WTa6C7 (C2/m, monoclinic) was studied in LDA, where its N(E) within ~0.4 eV of EF equals 0.333 states/eV per atom. Within LDA, CdGeS2 (I4/mcm, tetragonal) (remark: doubtful: it includes the strain energy of another functional's geometry) is found to have a formation energy from the elements of -0.1 eV per atom. Within B3LYP, Bi2Mg2Ca (P-3m1, trigonal) is found to have a theoretical Eg^dir of 1.720 eV. Within PBEsol, VTiSi (R3m, rhombohedral) is found to have an average volume per atom of 15 A^3/atom. BaPbF4 (P4/nmm) was studied in LDA, where its theoretical Eg^dir equals 3.978 eV. GaInAsSb (Ima2, orthorhombic) was studied in PET-OMAD-S (machine-learned potential), where its average volume per atom equals 28 A^3/atom. InGa3B4O12 (R32) was studied in MACE-MPA-0+D3(BJ) (machine-learned potential), where its average volume per atom equals 10 A^3/atom. Al2SnGeO6 (R3, rhombohedral) ((0001) biaxial strain, ε∥ = +2.4%, ε⊥ = 0) was studied in WC (remark: doubtful: it includes the strain energy of another functional's geometry), where its energy relative to the unstrained structure equals 13.24 meV/atom. Al2NP (R3m, rhombohedral) ((0001)-plane biaxial strain: -3%) was studied in LDA, where its average volume per atom equals 14 A^3/atom. Within rSCAN, AuAgIn8 (C222) (remark: doubtful: it includes the strain energy of another functional's geometry) is found to have a formation energy from the elements of -0.1 eV per atom. MoNb (Pm-3m, cubic) was studied in SevenNet-l3i5 (machine-learned potential), where its polycrystalline longitudinal elastic wave velocity vl equals 5.473 km s⁻¹, its transverse sound velocity vt of the polycrystalline aggregate equals 2.127 km s⁻¹ and its θD from the mean sound velocity equals 278.8 K. Experiment gives Nb0.5Mo0.5 (alloy, bcc, Im-3m) a Debye temperature of 380 K (calorimetric). Within PET-OMat-S (machine-learned potential), NbCrCN (R3m, rhombohedral) is found to have a formation energy from the elements of -0.4 eV per atom. Within MACE-MPA-0 (machine-learned potential), Sr3Ti2SnO9 (P4/mmm) (+2.4% uniaxial strain along [100], other dimensions held) is found to have an energy relative to the unstrained structure of 6.226 meV/atom and a stress along the uniaxial loading direction (positive for tension) of 6.217 GPa. Within PBEsol, ordered ZnSe0.25Te0.75 (Pm, monoclinic) is found to have a K0 of 53 GPa. Within PBEsol, a free-standing 2D crystal of VOCl (biaxial strain ε∥ = +2.4%) (remark: doubtful) is found to have an energy relative to the unstrained structure of 11.27 meV/atom. Within HSE06, BN (P-6m2, hexagonal) is found to have a theoretical Eg^dir of 5.789 eV. As measured, BN (hexagonal (h-BN), P63/mmc) has a smallest direct gap of 6.4 eV (film, 300 K, photocurrent spectroscopy).